* zeta′-Au5Sn, neutral Au-on-Sn antisite (Au(Sn)), 24-atom supercell, Sn-rich conditions: PBE (remark: doubtful) defect formation enthalpy ΔHf 0.57 eV
* ZnGeP2 in P-4m2, neutral Li interstitial, 32-atom cell, from the pure elements: PBEsol defect formation enthalpy ΔHf -0.12 eV
* BaSr2Ti3O9 in P-3m1, #164, substitutional Ru on the Ti site (Ru(Ti)) (site 2 of 2), sublattice concentration 1/6: HSE06 (remark: doubtful) calculated largest eigenvalue gap in the neighborhood of the Fermi level 1.052 eV, net spin magnetization integrated over the cell 2 μ_B, largest atomic spin magnetic moment 1.165 μ_B
* L10 PdAu: PET-OMat-S (machine-learned potential) θD from the mean sound velocity 179.1 K
* Sb3V3N8 in R3, #146, substitutional Ge on the N site (Ge(N)) (next to 3 V), sublattice concentration 1/16: PBE cell length a 10.42 Å, unit-cell parameter c 7.363 Å, avg. dopant–NN distance (3 neighbors) 2.385 Å, per-atom volume change ΔV/V0 9.060 %
* CaI2 in Pnnm, (001) surface, 6.8 Å film: PBEsol EA 2.40 eV
* GaAl5As6 in C2/m, #12, (100) surface plane, film thickness 13.4 Å: SevenNet-0 (machine-learned potential) E_surf 0.21 J m⁻²
* Zr2NbSiN2 in Cm, #8: PET-MAD-S 1.6 (machine-learned potential) formation energy per atom -0.93 eV/atom
* ordered Sn0.25Si0.25Ge0.5O2 in P-1, #2: PBE formation energy per atom -1.81 eV/atom
* ordered In0.5Ga0.5Sb in P3m1, #156, (11-20) surface plane, film thickness 6.7 Å: PBEsol ionization potential (IP) 4.92 eV
* In2Ga6Se5S3 in P3m1, Cd substituting for Ga (site 2 of 6), 5.56% Cd: LDA (remark: doubtful) net spin magnetization integrated over the cell 0.000 μ_B, largest atomic spin magnetic moment 0.000 μ_B
* BeAgGaS3 in P-1: HSE06@PBE calculated energy band gap 3.12 eV
* cotunnite-type CaH2 in Pnma, (010) surface, 7.1 Å film: SCAN ionization potential (IP) 4.79 eV
* ordered Hg0.6Zn0.4Se0.2Te0.8 in Cm, #8, neutral missing Zn atom (v(Zn)) (next to 4 Te), 30-atom cell, chemical potentials of the pure elements: PET-MAD-S 1.6 (machine-learned potential) defect formation enthalpy ΔHf 2.08 eV
* rock-salt NaBr in Fm-3m, #225, (001) surface plane, film thickness 9.1 Å: r2SCAN (remark: doubtful: it includes the strain energy of another functional's geometry) E_surf 0.17 J m⁻²; vs measured: surface energy = 0.178 J/m² ((001) face, extrapolated to 0 K, cleavage or contact angle)
* ordered AsSbBr1.5Cl1.5I3, 2D slab: MS2 calculated energy band gap 3.10 eV
* ordered Ga0.6In0.4Sb in R3m, #160, neutral Ga-on-Sb antisite (Ga(Sb)) (site 1 of 5), 30-atom simulation cell: PBE electronic density of states near the Fermi level (within about 0.4 eV) 0.179 states/eV per atom
* KO3Cl in Pnma, #62: PBE cell length a 13.84 Å, cell parameter along the b axis 5.729 Å, unit-cell parameter c 4.741 Å, density 2.166 g/cm3, mean NN distance 1.787 Å, separation of the closest pair of atoms 1.514 Å; vs measured: a = 13.368, b = 5.582, c = 4.65 Å (296 K, diffraction, on the paper's own axes); KO3Cl (monoclinic, P21/m): density = 2.32 g/cm³ (specific gravity)
* ordered Ga0.5Al0.5N in R-3m, #166, neutral Ga-on-Al antisite (Ga(Al)), 32-atom cell, chemical potentials of the pure elements: SevenNet-l3i5 (machine-learned potential) defect formation enthalpy ΔHf 2.55 eV
* ordered LiGa0.5Al0.5O2 in C2/m, #12, (010) surface plane, film thickness 7.2 Å: r2SCAN EA 3.04 eV
* CrMoCN in P3m1, (11-20) surface, 8.4 Å film: PBEsol (remark: doubtful: it includes the strain energy of another functional's geometry) E_surf 2.66 J m⁻²
* CoPtSi2 in P21, #4: PBEsol formation energy per atom -0.53 eV/atom
* lautite (CuAsS), substitutional Sb on the As site (Sb(As)), sublattice concentration 1/8: r²SCAN+D3(BJ) electronic density of states near the Fermi level (within about 0.4 eV) 0.076 states/eV per atom
* AlBAs2 in P-4m2: PBE bulk modulus B 89 GPa
* W2Se3Te in P-3m1, I substituting for Se (site 1 of 3), 1 in 18: HSE06 calculated electronic gap between occupied and empty levels 0.000 eV
* Hf2ZrC3 in Immm, #71, (001) surface plane, film thickness 14.6 Å: LDA E_surf 4.08 J m⁻²
* 3C-SiC in F-43m, #216, substitutional Sb on the Si site (Sb(Si)), sublattice concentration 1/16: PBEsol cell length a 4.402 Å, avg. dopant–NN distance (4 neighbors) 2.073 Å, per-atom volume change ΔV/V0 2.433 %
* ordered Sc2Se0.5TeS1.5, 2D slab: PBE formation energy per atom -1.45 eV/atom
* B2NP in R3m, #160, (11-20) surface plane, film thickness 10.1 Å: LDA (remark: doubtful: it includes the strain energy of another functional's geometry) E_surf 0.77 J m⁻²
* ZnSiN2 in P21/c, #14: r2SCAN static dielectric constant 9.0
* R8 Ge in R-3, #148, (10-10) surface plane, 3.6 Å slab, dangling bonds saturated with H: PBEsol slab thickness between the outermost non-H nuclei 4.303 Å, closest contact distance among atoms other than hydrogen 2.408 Å
* Al, (001) surface plane, film thickness 10.0 Å: EAM (force field) E_surf 1.00 J m⁻²; vs measured: Al (Fm-3m): mean surface energy = 1.08 J/m² (at the melting point)